Relaxed structures from a DFT study of Mn on Al's site in AlSb (F-43m)

They can include metastable forms and reference structures, such as a clean host or a free molecule. Learned potentials proposed many of the starting structures, and made any amorphous part.

A periodic cell (Al26MnSb27, charge +2, net moment 4 μB), relaxed in DD-RSH-CAM:
54
Lattice="9.2372 0 -9.2372 0 9.2372 -9.2372 9.2372 9.2372 0" pbc="T T T"
Al 12.309 12.308 -18.467
Sb 10.821 10.767 -16.886
Sb 13.848 13.836 -16.936
Sb 16.832 16.859 -16.839
Al 9.264 6.177 -15.369
Al 12.331 9.254 -15.379
Al 9.248 12.309 -15.4
Sb 13.853 10.784 -13.857
Sb 10.775 13.839 -13.862
Sb 13.858 16.91 -13.853
Sb 10.785 7.706 -13.834
Sb 7.707 10.784 -13.836
Sb 16.939 13.839 -13.847
Al 6.174 6.164 -12.3
Al 12.309 6.157 -12.309
Al 9.237 9.25 -12.302
Al 12.31 12.327 -12.31
Sb 16.865 10.781 -10.851
Sb 10.868 16.858 -10.885
Sb 10.777 4.6 -10.765
Sb 7.706 7.69 -10.767
Sb 13.837 7.698 -10.78
Sb 4.636 10.783 -10.768
Sb 10.774 10.782 -10.77
Sb 13.864 13.838 -10.772
Sb 7.702 13.868 -10.771
Al 15.369 6.168 -9.255
Al 6.165 3.075 -9.212
Al 3.101 6.178 -9.208
Al 9.238 6.155 -9.235
Al 6.169 9.249 -9.237
Al 12.305 9.247 -9.236
Al 9.236 12.338 -9.237
Mn 9.234 18.435 -9.239
Sb 7.71 4.6 -7.694
Sb 4.637 7.705 -7.688
Sb 10.773 7.687 -7.701
Sb 7.702 10.782 -7.702
Sb 13.835 10.777 -7.697
Sb 10.77 13.869 -7.702
Al 3.074 3.109 -6.163
Al 6.163 6.157 -6.165
Al 12.308 6.162 -6.167
Al 9.236 9.247 -6.171
Al 6.165 12.327 -6.163
Al 6.135 0.06 -6.124
Sb 4.618 4.619 -4.618
Sb 7.692 7.699 -4.639
Sb 10.775 10.777 -4.641
Al 3.111 0.061 -3.105
Al 0.02 3.076 -3.075
Al 6.164 3.108 -3.072
Al 9.218 6.166 -3.109
Al 6.128 9.236 -3.109

A periodic cell (Al26MnSb27, charge +3, net moment 3 μB), relaxed in DD-RSH-CAM with forces of up to 0.11 eV/Å left:
54
Lattice="9.2372 0 -9.2372 0 9.2372 -9.2372 9.2372 9.2372 0" pbc="T T T"
Sb 13.866 13.837 -16.95
Sb 10.792 10.787 -16.874
Sb 16.84 16.823 -16.802
Al 12.307 9.287 -15.373
Sb 13.859 10.781 -13.86
Sb 10.783 13.823 -13.871
Sb 13.858 16.902 -13.855
Sb 10.788 7.709 -13.823
Sb 7.695 10.789 -13.819
Sb 16.937 13.834 -13.847
Al 6.165 6.15 -12.301
Al 12.319 6.184 -12.289
Al 9.221 9.261 -12.287
Al 12.313 12.323 -12.308
Sb 16.886 10.803 -10.858
Sb 10.864 16.816 -10.919
Sb 10.783 4.608 -10.766
Sb 7.685 7.676 -10.765
Sb 13.874 7.705 -10.781
Sb 4.61 10.787 -10.763
Sb 10.784 10.763 -10.766
Sb 7.709 13.849 -10.779
Sb 13.852 13.838 -10.766
Al 6.177 3.079 -9.225
Al 12.288 3.077 -9.212
Al 3.088 6.166 -9.199
Al 9.233 6.169 -9.232
Al 6.147 9.265 -9.239
Al 12.326 9.256 -9.229
Al 9.239 12.333 -9.237
Mn 9.24 18.427 -9.25
Sb 7.697 4.609 -7.692
Sb 4.602 7.716 -7.69
Sb 10.792 7.67 -7.705
Sb 7.699 10.765 -7.707
Sb 13.856 10.781 -7.701
Sb 10.771 13.851 -7.697
Al 3.092 3.107 -6.17
Al 12.317 6.147 -6.171
Al 6.146 6.188 -6.175
Al 9.252 9.256 -6.181
Al 6.166 12.329 -6.167
Al 6.14 0.065 -6.119
Al 9.219 3.083 -6.149
Al 0.054 6.151 -6.104
Sb 7.696 7.698 -4.65
Sb 10.782 10.784 -4.652
Sb 4.617 4.628 -4.618
Al 3.102 0.062 -3.112
Al 0.036 3.087 -3.086
Al 6.139 3.112 -3.058
Al 9.201 6.137 -3.14
Al 6.152 9.265 -3.111
Al 6.152 6.162 -0.03
